tetragonal zircon bismuth orthovanadate [I4_1/amd], Br substituting for O, 1 out of 24 / DFT (r2SCAN) / net spin moment of the cell: 1 μB / largest spin moment on one atom: 0.700 μB
ZrCuSn [Pnma], (010) surface, 6.5 Å film / MACE-MPA-0 (machine-learned potential) / surface energy: 1.33 J/m²
Sc4Ir2Si, (0001) film, about 15 Å thick, orientation given in the ordered crystal's axes, with yttrium in place of the outermost scandium / DFT-LDA / work function: 1.67 eV
hexagonal Sc3Cu3SiGe2(10-10) surface [P-62m], slab thickness = 11.1 Å / hybrid DFT (HSE06) / work function: 3.07 eV
hexagonal Ti4SnBiN2 [P-6m2], neutral vacancy on the N sublattice, 32-atom supercell / BLYP / density of states within about 0.4 eV of the Fermi level: 0.710 states/eV per atom
hexagonal ZnWN2(11-20) surface [P6_3/mmc], slab thickness = 5.8 Å / DFT (r2SCAN) / electron affinity: 3.67 eV
hexagonal SrPdP(11-20) surface [P6_3/mmc], slab thickness = 10.2 Å / DFT (r2SCAN) / surface energy: 1.13 J/m²
orthorhombic Ti2MoCo3Si3 [Amm2] / TM (remark: doubtful: it includes the strain energy of another functional's geometry) / formation energy: -0.77 eV per atom
Fe2P-type dicobalt phosphide / hybrid DFT (HSE06) / density of states within about 0.4 eV of the Fermi level: 0.196 states/eV per atom / spin polarisation near the Fermi level: 17.97 % / largest spin moment on one atom: 1.803 μB
monoclinic NaIn2GaI4 [P2/m] / TASK / theoretical widest gap near the Fermi level: 2.491 eV / theoretical gap between filled and empty levels: 2.491 eV
trigonal ZrPtSe2Te2 [P3m1], neutral vacancy on the Zr sublattice (next to 6 Se), 36-atom supercell / r²SCAN+rVV10 / density of states within about 0.4 eV of the Fermi level: 0.323 states/eV per atom
monoclinic AgCuGeSe3(010) surface [Cc], slab thickness = 12.1 Å / DFT (r2SCAN) / surface energy: 0.35 J/m²
SrSi2-type barium disilicide, Re substituting for Si, 1 out of 16 / SevenNet-0+D3(BJ) (machine-learned potential) / substitution energy: 1.44 eV
wolframite-type magnesium tungsten oxide / hybrid DFT (HSE06) / theoretical widest gap near the Fermi level: 4.846 eV / theoretical gap between filled and empty levels: 4.846 eV; vs measured: band gap = 4.95 eV (77 K, excitation threshold of thermally stimulated luminescence)
monoclinic Ca3Ir2Ge4(010) surface [C2/m], slab thickness = 6.4 Å / DFT (PBEsol) / density of states within about 0.2 eV of the Fermi level: 0.474 states/eV per atom
Be12Nb [I4/mmm], neutral Be-on-Nb antisite, 52-atom cell / DFT-LDA / density of states within about 0.4 eV of the Fermi level: 0.174 states/eV per atom